Computed values

Q: What does optB88-vdW give for tetragonal PoGa₂S₄ in I4/m, tetragonal?
A: The hole mass (harmonic mean over directions) is 0.777 m_e, the shear modulus (Hill average) is 21.37 GPa, the Young's modulus (Hill average) is 50.94 GPa, the elastic constant C11 is 57.04 GPa, the elastic constant C12 is -1.39 GPa and the elastic constant C13 is 14.16 GPa.

Q: What does DFT-HSE06 give for tetragonal SnGeO₄ in I4̄m2, tetragonal (under an applied pressure of 5 GPa)?
A: The theoretical smallest direct gap is 4.093 eV.

Q: What does DFT-HSE06 give for hexagonal MoRuGe in P6̄m2, hexagonal?
A: The elastic constant C13 is 93.67 GPa, the elastic constant C33 is 526.7 GPa, the elastic constant C44 is 76.40 GPa, the Poisson's ratio (Hill average) is 0.330, the longitudinal speed of sound in a polycrystal is 6.202 km/s and the transverse speed of sound in a polycrystal is 3.127 km/s.

Q: What does DFT-r2SCAN give for tetragonal Sr₃Lu₂Ag₂O₅Se₂ in I4/mmm, tetragonal (lattice parameters set to Sr₃Sc₂Ag₂O₅Se₂ values)?
A: The lowest optical phonon at the zone centre (negative if imaginary) is -64.77 cm⁻¹, the mean electronic relative permittivity is 5.243 and the long-wavelength refractive index (mean over directions) is 2.290.

Q: What does HSE12s give for Hf2BTe in R-3m (remark: without LO-TO splitting)?
A: The highest zone-center phonon frequency is 546 cm⁻¹.

Q: What does BEEF-vdW give for tetragonal Li₂CaTiO₄ in I4̄2m, tetragonal?
A: The bulk modulus is 72 GPa.

Q: What does DFT-r2SCAN give for orthorhombic BaCaBeSb₂ in Cmc2₁, orthorhombic?
A: The volume is 30.1 Å³ per atom.

Task: estimate the HSE06+D3(BJ) result for trigonal SnZr₃SSe₇ in P3m1, trigonal.
Answer: theoretical smallest direct gap 1.565 eV and hole mass (harmonic mean over directions) 0.448 m_e

Q: What does DFT-PBEsol give for hexagonal aluminium antimonide in P6₃/mmc, hexagonal (+1% isotropic strain within the (0001) plane)?
A: The lattice constant a is 4.111 Å, the lattice constant c is 6.352 Å, the density is 5.315 g/cm³, the mean distance to the nearest neighbour is 2.856 Å, the shortest distance from Sb to its first shell of neighbours is 2.856 Å and the longest distance from Sb to its first shell of neighbours is 2.856 Å.
Experiment gives unstrained AlSb (F-43m) a density of 4.26 g/cm³ (300 K).

Task: estimate the PET-OMat-S (machine-learned potential) result for rhombohedral SrCu₄P₂ in R3̄m, rhombohedral.
Answer: volume 15.8 Å³ per atom

Task: estimate the PET-OMat-S (machine-learned potential) result for La2O2Se in I4/mmm (-0.5% biaxial strain in the (001) plane).
Answer: volume 20.7 Å³ per atom
As measured, unstrained La2O2Se (P-3m1) has a volume of 20.44 Å³/atom (diffraction).

Q: What does PBEsol+D3(BJ) give for NaLaOsH6 in F-43m?
A: The static dielectric constant is 11.6.